Calculated properties

tetragonal K2TaSbO6 (No. 123), +3% uniaxial strain along [110]
functional: rSCAN
theoretical E_gap: 1.01 eV

tetragonal ordered MgSn0.5Si0.5N2 (No. 82), +1.5% biaxial strain in the (100) plane
functional: HSE06@PBE
theoretical E_gap: 3.11 eV

HfTiO4 (P-4m2)
functional: GGA-PBE
theoretical E_gap: 2.36 eV
measured: HfTiO4 (orthorhombic, Pbcn): optical gap = 3.42 eV (nanostructure, nanocrystalline sputtered film, allowed indirect transition, optical transmission)

tetragonal BiCuSeO (No. 129), -3% biaxial strain in the (110) plane
functional: GGA-PBEsol
theoretical E_gap: 0.26 eV
measured: unstrained BiCuSeO (P4/nmm): band gap = 0.82 eV (powder, infrared diffuse reflectance)

Cu2GaAlO4 (P-3m1)
functional: GW (G0W0 from PBE)
theoretical E_gap: 2.56 eV
measured: CuAl0.5Ga0.5O2 (alloy, R-3m): band gap = 2.84 eV (optical absorption)

monoclinic cadmium metastannate (No. 12)
functional: HSE06@PBE
theoretical E_gap: 2.23 eV
measured: CdSnO3 (Pnma): optical gap = 3.0 eV (at an unstated temperature)

rhombohedral Li2SnWS6 (No. 146)
functional: HSEsol
theoretical E_gap: 1.18 eV

CsCu2Br3 (Cmcm), at 1 GPa
functional: HSEsol
theoretical E_gap: 3.04 eV
measured: CsCu2Br3 (Cmcm) at ambient pressure: optical gap = 3.89 eV (powder, photoluminescence excitation peak at room temperature)